Calculations on BaSrHf2O6 in Fm-3m, #225 ((001) biaxial strain, ε = -3.6%) with r²SCAN yield a theoretical band gap of 4.18 eV. Calculations on Ge3Si3N8 in P-6 (-3% biaxial strain in the (0001) plane) with GGA-PBEsol yield a theoretical band gap of 3.32 eV. Calculations on Zn4S3Se in Pm, #6 (-0.75% axial strain in the [001] direction) with HSE06@PBE yield a theoretical band gap of 2.95 eV. Calculations on CdZnSi2O6 in R3, #146 with GGA-PBEsol yield a theoretical band gap of 2.70 eV. With GGA-PBEsol, we obtain for MgBNi3 in Pm-3m, #221 (at the lattice parameters of MgCNi3) a theoretical band gap of 0.00 eV. With GW (G₀W₀@PBE), we obtain for wurtzite BAs in P63mc a theoretical band gap of 1.75 eV. In experiments on BAs (cubic (zinc blende), F-43m), the band gap is 1.82 eV (single crystal, 300 K, UV-visible absorption). Calculations on KNbS3 in R3m (-1.5% uniaxial strain along [0001]) with GGA-PBE yield a theoretical band gap of 0.43 eV. With GW (G₀W₀@PBE), we obtain for Ge2STe in Cm, #8 ((100) in-plane biaxial strain of -2.25%, no out-of-plane cell relaxation) (remark: doubtful: the step to a band edge, which was taken from another method's bands, may not hold here) a theoretical band gap of 0.21 eV. Calculations on MgY2O4 in I4/mmm, #139 with r²SCAN yield a theoretical band gap of 3.62 eV. Calculations on Cd7SSe2Te4 in Cm, #8 ((001) biaxial strain, ε = +1.6%) with HSE06@PBE yield a theoretical band gap of 1.06 eV. With GGA-PBEsol, we obtain for BaZnF4 in R-3m, #166 (under an applied pressure of 5 GPa) a theoretical band gap of 3.95 eV. With HSE, we obtain for ZnHfSi2O7 in C2 a theoretical band gap of 6.02 eV. Calculations on HfMoN2 in P-3m1, #164 with PW91 yield a theoretical band gap of 0.00 eV. With HSE, we obtain for Ga4Al4N5P3 in Pm, #6 (-1.5% axial strain in the [001] direction) (remark: doubtful: the step to a band edge, which was taken from another method's bands, may not hold here) a theoretical band gap of 0.00 eV. With GGA-PBE, we obtain for V3C2F in P-4m2 a theoretical band gap of 0.00 eV. With LDA, we obtain for Ti4C3 in R-3m, #166 ((10-10) biaxial strain, ε = -3%) a theoretical band gap of 0.00 eV.